First-principles data

Ca6NbO8 [Fm-3m] | r²SCAN | K0: 110 GPa
Fe3NiAl4 [P2/m] | r²SCAN | average net Bader charge per Fe atom: -1.52 e | average net Bader charge per Ni atom: -1.84 e | average net Bader charge per Al atom: 1.60 e
Bi2PdO4 [I4cm] | r²SCAN | volume per atom: 17 Å^3/atom; vs measured: volume 15.69 Å³/atom (diffraction)
LuZn3P3 [P63/mmc] | r²SCAN | energy separation ΔE to the next valence band: 0.00 eV
C24H27NO6 [P1] | r2SCAN+rVV10 | average net Bader charge per C atom: 0.21 e | average net Bader charge per H atom: 0.13 e | average net Bader charge per O atom: -1.22 e | average net Bader charge per N atom: -1.31 e
C14H12CuN2O10 [P-1] | r2SCAN+rVV10 | magnetic moment on the copper atom: 0.68 μ_B
RhPd2Cu [R3m] | r²SCAN | unscreened free-electron (Drude) plasma energy: 6.19 eV | lowest unscreened intraband plasma energy over electric-field directions: 5.55 eV | lowest plasmon excitation energy: 8.48 eV | plasmonic FOM (−Re ε/Im ε) at 633 nm: 0.61 | solar energy absorption of an opaque layer: 27 % | VLT (10 nm film): 18 %
TiFe4In [F-43m] | r²SCAN | Fe–Fe nearest-neighbor distance: 2.44 angstrom | shortest Fe–In distance: 2.87 angstrom | shortest Ti–Fe distance: 2.87 angstrom